| crystal | symmetry | system | functional | remark | result | lab value |
|---|---|---|---|---|---|---|
| Co1 Ir3 | #139 | using the CoPt3 cell parameters | DFT (LDA) | - | theoretical VBM–CBM gap 0.00 eV | - |
| Cd2 Mg1 Te3 | #44 | - | DFT-r2SCAN | - | theoretical VBM–CBM gap 1.75 eV | - |
| C7H3F2P | #11 | - | r2SCAN+D3(BJ) | - | bulk modulus B 8 GPa | - |
| magnesium pyroarsenate | #2 | - | DFT-HSE06 | - | strong-absorption onset (α = 10 μm⁻¹) 6.413 eV; power reflection coefficient at 589 nm 6.738 %; n(589 nm) 1.701; extinction coefficient k at 589 nm 0.000; n(193 nm) 2.025; extinction coefficient k at 193 nm 0.154 | - |
| Ce1 Cu2 Si2 | #139 | - | DFT-r2SCAN | doubtful: the cells may be in different spin or electronic states, so their differences needn't come from the stated change | formation enthalpy -0.59 eV/atom | - |
| Nb2Co2GeSi | Pmc21 | - | MACE-MPA-0 (machine-learned potential) | - | formation enthalpy -0.60 eV/atom | - |
| Al1 In1 O6 Si2 | #149 | - | r2SCAN+D3(BJ) | - | electron effective mass m* 0.57 mₑ | - |
| Ti2FeIr2CuGa2 | I222 | - | optPBE-vdW | - | electronic DOS in a window of about ±0.4 eV centered on the Fermi energy 0.380 states/eV per atom | - |
| Ga2 Ge1 Ir4 Mg4 Si1 | #107 | - | PET-OMat-S (machine-learned potential) | - | G_H 48.46 GPa; Hill-averaged Young's modulus 126.5 GPa; C11 206.8 GPa; C12 54.07 GPa; C13 68.75 GPa; C33 178.3 GPa | - |
| Al2 S4 Te1 | #12 | +3% shear deformation between [010] and [100] | SevenNet-l3i5+D3(BJ) (machine-learned potential) | doubtful: it relaxed to a cell whose proportions differ from the given one's by over 8% | strain-induced change in total energy 0.548 meV per atom; shear stress component 0.257 GPa | - |
| Cd1 Pd1 Sr2 | #123 | - | SCAN | doubtful | Fermi-surface average of v_F 5.836 10⁵ m/s | - |
| arsenic monosulfide | #15 | external pressure of 3 GPa | DFT (LDA) | - | hole effective mass (harmonic mean over directions) 0.487 mₑ | - |
| C14H12N2O4 | P-1 | -1.6% biaxial strain in the (001) plane | PET-OMAD-S+D3(BJ) (machine-learned potential) | - | V/N 8.9 Å3/atom | unstrained C14H12N2O4 (P-1): volume 9.71 Å³/atom (173 K, diffraction) |
| Sc6CoNi | Pmmm | +2.4% uniaxial strain along [010] | BEEF-vdW | - | electronic DOS in a window of about ±0.2 eV centered on the Fermi energy 1.464 states/eV per atom; maximum spin magnetic moment on a single atom 0.462 μ_B | - |
| Cd1 O6 Te1 Ti1 | #163 | - | DFT-PBEsol | - | electron effective mass m* 0.51 mₑ | - |
| Ba2 Cu1 O3 | #71 | biaxial ε_∥ = -2.4%, (001) plane | PET-OMAD-S (machine-learned potential) | - | strain-induced change in total energy 9.881 meV per atom; average in-plane normal stress (+ tensile, − compressive) -4.141 GPa | - |
| Ge1 Mn1 N1 Sc6 | #216 | - | DFT-HSE06 | - | total magnetic moment per atom 0.23 μ_B/atom | - |
| thortveitite-type indium disilicate | - | ε_[001] = -0.8%, uniaxial | DFT-HSE06 | - | longest center-to-vertex distance in the Si coordination polyhedron 1.633 Å; average Poisson strain 0.275 % | - |
| Mn4 Rh1 Ta5 | #123 | - | DFT-r2SCAN | - | C44 93.51 GPa; Voigt-Reuss-Hill Poisson ratio ν_VRH 0.335; polycrystalline longitudinal sound velocity 5.172 km/s; aggregate shear-wave velocity V_S 2.576 km/s; Debye temperature Θ_D from the average sound velocity 353.2 K | - |
| O6 Pb2 Sn1 Ti1 | #225 | biaxial ε_∥ = +1.5%, (001) plane | DFT-HSE06 | - | theoretical min. direct gap 3.494 eV | - |
| Au1 Ca1 In4 Ir1 Sr1 | #1 | - | r2SCAN+SOC | - | electronic DOS in a window of about ±0.4 eV centered on the Fermi energy 0.436 states/eV per atom | - |
| Hg1 O2 Zn1 | #166 | -2.4% equibiaxial strain in (10-10), other strain components zero | DFT-r2SCAN | - | strain-induced change in total energy 18.84 meV per atom; average in-plane normal stress (+ tensile, − compressive) -9.918 GPa | - |
| Au1 Ir3 | #139 | - | DFT (LDA) | - | electronic DOS in a window of about ±0.2 eV centered on the Fermi energy 1.109 states/eV per atom | - |
| β-indium monoselenide | - | uniaxial strain ∥ [0001]: +2%, transverse dimensions constant | rVV10 | without LO-TO splitting | ω_max(Γ) 210 1/cm | unstrained InSe (P63/mmc): highest zone-centre phonon 227 cm⁻¹ (micro-Raman at room temperature) |
| TiNi6Si | P4/mmm | - | DFT-PBEsol | - | bulk modulus B 228 GPa | - |
| Zr3Se | Cmcm | - | DFT-HSE06 | - | electronic DOS in a window of about ±0.2 eV centered on the Fermi energy 0.369 states/eV per atom | - |
| Hf1 P4 Zr3 | #164 | +1.12% shear deformation between [11-20] and [1-100] | DFT-PBEsol | - | theoretical VBM–CBM gap 0.00 eV | - |
| Ni1 Os2 W1 | #123 | - | r2SCAN-L | - | formation enthalpy 0.01 eV/atom | - |
| NaSO4 | P-1 | - | DFT-r2SCAN | - | median optical transition energy 12.25 eV | - |
| Ca2YO3 | P-3m1 | - | MACE-MPA-0 (machine-learned potential) | - | wavenumber of the lowest-lying optical phonon at the Brillouin zone centre (negative if imaginary) 108.7 1/cm | - |
| Co1 Hf2 Ni3 Si4 | #8 | - | DFT-PBEsol | - | electronic DOS in a window of about ±0.2 eV centered on the Fermi energy 0.682 states/eV per atom | - |
| In3 S4 Sb1 Te2 | #8 | - | DFT-HSE06 | - | formation enthalpy -0.42 eV/atom | - |